* tetragonal BeP₃ (No. 122): DFT-r2SCAN volume 16.1 Å3/atom
* tetragonal Mg₅N₂TeF₂ (No. 139): r2SCAN+rVV10 volume 15.3 Å3/atom
* rhombohedral InAlS₃ (No. 160): r2SCAN+rVV10 enthalpy of formation -0.99 eV atom⁻¹
* orthorhombic CaLa₂MgAl₂ (No. 65): DFT-r2SCAN enthalpy of formation -0.26 eV atom⁻¹
* tetragonal Rb₂Tl₈S₅ (No. 97): r2SCAN+rVV10 bulk elastic modulus 22 GPa
* NaB3O5 (P21): r2SCAN+rVV10 volume 9.2 Å3/atom; vs expt.: NaB3O5 (P21/c): volume = 11.12 Å³/atom (diffraction)
* cubic Co₄OBr₆ (No. 216): r2SCAN+U highest magnetic moment on any atom 2.48 μB, μ0M 0.00 T, ferromagnetic stabilization energy relative to the lowest competing magnetic order -36.1 meV per magnetic atom
* hexagonal CeAl₃C₃ (No. 194): DFT-r2SCAN enthalpy of formation -0.35 eV atom⁻¹
* tetragonal CuFeBr₄ (No. 112): DFT-r2SCAN highest magnetic moment on any atom 3.71 μB, μ0M 0.00 T, ferromagnetic stabilization energy relative to the lowest competing magnetic order -10 meV per magnetic atom
* tetragonal Tl₃Ti₂F₁₁ (No. 139): DFT-r2SCAN net spin moment 0.00 μB per atom
* orthorhombic SrZnO₂ (No. 62): r2SCAN+rVV10 volume 13.6 Å3/atom; vs expt.: volume = 13.90 Å³/atom (diffraction)
* rhombohedral Zr₃BeC₃ (No. 160): DFT-r2SCAN enthalpy of formation -0.84 eV atom⁻¹
* RbBiF6 (P42/m): PBE0 net spin moment 0.00 μB per atom
* monoclinic CuMnF₄ (No. 14): DFT-r2SCAN volume 12.2 Å3/atom
* cubic Ni₃Ga (No. 221): r2SCAN+rVV10 enthalpy of formation -0.29 eV atom⁻¹
* KTiCl3 (P63/mmc): r2SCAN+rVV10 density 2.61 g/cm³, E_compound − E_competing phases 1 meV/atom, atomisation energy per atom 4.00 eV atom⁻¹
* tetragonal TaO(PO₄) (No. 129): DFT-PBE density 5.63 g/cm³, E_compound − E_competing phases 47 meV/atom, atomisation energy per atom 6.44 eV atom⁻¹
* orthorhombic AlSbO₄ (No. 65): DFT-HSE06 calculated electronic band gap 3.82 eV
* trigonal Th₃RhIr₂P₃ (No. 164): DFT-r2SCAN enthalpy of formation -1.41 eV atom⁻¹
* Rb3KSe2 (P21/m): DFT-HSE06 calculated lowest direct bandgap 2.86 eV
* triclinic (SOCl₂)₂(Cl₂) (No. 2): r2SCAN+D4 enthalpy of formation -0.57 eV atom⁻¹
* tetragonal Cs₂HgTe₄ (No. 122): DFT-HSE06 calculated lowest direct bandgap 1.63 eV
* tsumoite (BiTe): vdW-DF-cx volume 33.9 Å3/atom; vs expt.: volume = 33.89 Å³/atom (diffraction)
* BiVO3 (P21/c): r2SCAN+U volume 12.0 Å3/atom